DFT results

According to PBE, NiSe in R-3m, rhombohedral has a volume per atom of 15.6 Å³ per atom. Measurements on NiSe (P63/mmc) find a volume of 15.55 Å³/atom (diffraction).

At the PBE level, IrPtSi2 in Pmn21, orthorhombic shows a volume per atom of 14.9 Å³ per atom.

According to AM05, GaAs has a volume per atom of 23.2 Å³ per atom. Experimentally, it has a volume of 22.59 Å³/atom (diffraction).

At the PBE level, Fe2PtPd in Pmmm, orthorhombic shows a volume per atom of 13.9 Å³ per atom.

At the r²SCAN+rVV10 level, SrCuOS in Cmcm, orthorhombic shows a volume per atom of 18.6 Å³ per atom.

At the PET-OMAD-S (machine-learned potential) level, TaSbO5 in Pm, monoclinic shows a volume per atom of 13.8 Å³ per atom.

At the PBE level, rock-salt SnSe in Fm-3m, cubic shows a volume per atom of 27.9 Å³ per atom. Experiment gives it a volume of 27.27 Å³/atom (diffraction).

At the PBEsol level, cubic BaTiO3 in Pm-3m (started as Pm-3m) shows a volume per atom of 12.5 Å³ per atom. As measured, it has a volume of 12.87 Å³/atom (diffraction).

At the LDA level, Re3B in Cmcm, orthorhombic (-1.5% (001) biaxial strain) shows a volume per atom of 12.0 Å³ per atom. In the lab, unstrained Re3B (Cmcm) shows a volume of 12.21 Å³/atom (diffraction).

According to PBE, RuNiAl2 in P4/mmm, tetragonal (-3% (001) biaxial strain) has a volume per atom of 12.5 Å³ per atom.

At the SevenNet-l3i5 (machine-learned potential) level, ordered Sn0.125Si0.875 in P-43m, cubic shows a volume per atom of 22.0 Å³ per atom.

According to PBE+U, Cu2FeF6 in P42/mnm, tetragonal has a volume per atom of 12.3 Å³ per atom.